Computed values

According to mBJ, In2Al2NP3 (C2) (on the lattice of Ga2Al2NP3) has a calculated minimum vertical band gap of 1.410 eV.
According to PBEsol, high-pressure delta-V$_2$O$_5$ (+3% shear, axes [001] and [010]) has a calculated minimum vertical band gap of 1.471 eV. In experiments on unstrained V2O5 (Pmmn), the smallest direct gap is 2.3 eV (powder, diffuse reflectance).
According to evGW0@PBEsol, chalcopyrite ZnSiAs$_2$ (pressure: 6 GPa) has a calculated minimum vertical band gap of 1.329 eV. When ZnSiAs2 (chalcopyrite, I-42d) at ambient pressure is measured, the smallest direct gap is 2.12 eV (300 K, A transition, pseudodirect material).
At the HSE06 level, BiBr$_3$ (C2/m, monoclinic) (+1% biaxial strain parallel to (001), zero out-of-plane strain) shows a calculated minimum vertical band gap of 3.489 eV.